InNi<sub>4</sub>Sb in C2/m, no. 12; DFT-PBEsol (remark: without LO-TO splitting); top zone-centre optical mode: 228 1/cm
NbHfSe<sub>2</sub>Te<sub>2</sub> in P-3m1, no. 164; SCAN+rVV10; formation energy: -0.95 eV per atom
Hf4C2SiSn in P-6m2; r2SCAN-L; near-Fermi-level density of states (DOS, window half-width ≈ 0.2 eV): 0.322 states/eV per atom
Ta<sub>2</sub>Hf<sub>2</sub>CN<sub>3</sub> in P3m1, no. 156; SG4; formation energy: -1.33 eV per atom
Mg4SSe3 in Pm-3m, +0.8% uniaxial strain along [110]; DFT-r2SCAN; strain-induced change in total energy: 0.453 meV/atom; σ (uniaxial, tension positive): 0.947 GPa
AlGaO<sub>2</sub> in R-3m, no. 166, +2.4% axial strain in the [1-100] direction; DFT-HSE06 (remark: doubtful); calculated lowest direct bandgap: 0.954 eV
Nb<sub>3</sub>Te<sub>2</sub> in I4/mmm, no. 139, -1% biaxial strain parallel to (001); HSE06+D3(BJ); calculated electronic band gap: 0.00 eV
InSrSiH in P3m1, no. 156; DFT-PBEsol; atomic volume: 20.4 Å³ per atom
HP-bismuth(III) oxide, (10-10) biaxial strain, ε<sub>∥</sub> = +1.6%, ε<sub>⊥</sub> = 0; DFT-HSE06; calculated electronic band gap: 2.78 eV [observed: unstrained Bi2O3 (α, monoclinic, P21/c): band gap 2.8 eV]
CuNbO3 in C2/m, +1% biaxial strain in the (001) plane; MACE-MPA-0+D3(BJ) (machine-learned potential); strain-induced change in total energy: 0.900 meV/atom; mean biaxial stress (tension positive): 1.033 GPa
Ge<sub>3</sub>Si<sub>11</sub> in R3m, no. 160; Tersoff (force field); bulk modulus K: 93 GPa
CuZn2Ga in P4/mmm; DFT-HSE06; calculated electronic band gap: 0.00 eV
Mg<sub>4</sub>GeSe<sub>5</sub> in I4/m, no. 87; PET-OMAD-S (machine-learned potential); atomic volume: 20.5 Å³ per atom
Cu4Sn in I4/m, +1.6% biaxial strain in the (001) plane; AM05; near-Fermi-level density of states (DOS, window half-width ≈ 0.2 eV): 0.262 states/eV per atom; mean biaxial stress (tension positive): 1.178 GPa
Ti3MoN2 in Imm2; PET-OMat-S (machine-learned potential); atomic volume: 12.5 Å³ per atom
Ni<sub>2</sub>VSi<sub>2</sub> in I4/mmm, no. 139; DFT-HSE06 (remark: without LO-TO splitting); top zone-centre optical mode: 589 1/cm
Ag<sub>2</sub>SrTe<sub>2</sub> in P-3m1, no. 164; PET-OMAD-S (machine-learned potential) (remark: doubtful: the cell is unstable against strain in DFT); C<sub>11</sub>: 69.49 GPa; C<sub>12</sub>: 36.56 GPa; C<sub>13</sub>: 32.83 GPa; C<sub>33</sub>: 65.30 GPa; C<sub>44</sub>: -5.51 GPa
ZnAg<sub>2</sub> in I4/mmm, no. 139, -1.2% biaxial strain parallel to (100); DFT-r2SCAN; atomic volume: 16.0 Å³ per atom
TaHf4VC3 in P3m1, on the lattice of TaNb4VC3; DFT-PBEsol (remark: doubtful); near-Fermi-level density of states (DOS, window half-width ≈ 0.2 eV): 0.839 states/eV per atom
SnSi<sub>6</sub>C<sub>7</sub> in R3m, no. 160; DFT-r2SCAN (remark: without LO-TO splitting); top zone-centre optical mode: 959 1/cm
InSc<sub>2</sub>YN in P4/mmm, no. 123, -0.75% axial strain in the [110] direction; HSE12; atomic volume: 19.0 Å³ per atom
Hg<sub>4</sub>Be<sub>2</sub>TeSe<sub>5</sub> in Cm, no. 8; DFT-HSE06 (remark: without LO-TO splitting); top zone-centre optical mode: 488 1/cm
Li<sub>2</sub>TeO<sub>3</sub> (lithium tellurite) in P321, no. 150; DFT-r2SCAN; atomic volume: 12.9 Å³ per atom [observed: Li2TeO3 (C2/m): volume 27.53 Å³/atom (diffraction)]
Ir<sub>4</sub>ScSr in F-43m, no. 216; r2SCAN-L; formation energy: -0.50 eV per atom
MnP-type nickel germanide, -0.8% biaxial strain parallel to (010); DFT-HSE06; near-Fermi-level density of states (DOS, window half-width ≈ 0.2 eV): 0.186 states/eV per atom; strain-induced change in total energy: 1.157 meV/atom; mean biaxial stress (tension positive): -1.796 GPa
SrCaLa2Pt in P4/mmm; DFT-HSE06; near-Fermi-level density of states (DOS, window half-width ≈ 0.2 eV): 0.847 states/eV per atom
SnHf<sub>3</sub>O<sub>8</sub> in I-42m, no. 121; DD-RSH-CAM; calculated electronic band gap: 6.75 eV
CdPb<sub>4</sub>S<sub>3</sub>Se<sub>2</sub> in I4mm, no. 107; SevenNet-0 (machine-learned potential) (remark: without LO-TO splitting); top zone-centre optical mode: 217 1/cm
Sn<sub>2</sub>Ge<sub>4</sub>SeTe<sub>5</sub> in P3m1, no. 156; DFT-PBEsol; atomic volume: 27.0 Å³ per atom
Zn<sub>2</sub>RhCa in R3m, no. 160; DFT-PBEsol (remark: without LO-TO splitting); top zone-centre optical mode: 242 1/cm
W<sub>3</sub>Mo in Immm, no. 71, (010) biaxial strain, ε<sub>∥</sub> = +2%, ε<sub>⊥</sub> = 0; DFT-HSE06; calculated electronic band gap: 0.00 eV
In<sub>5</sub>P<sub>3</sub>As<sub>2</sub> in Imm2, no. 44; DFT-PBEsol; bulk modulus K: 62 GPa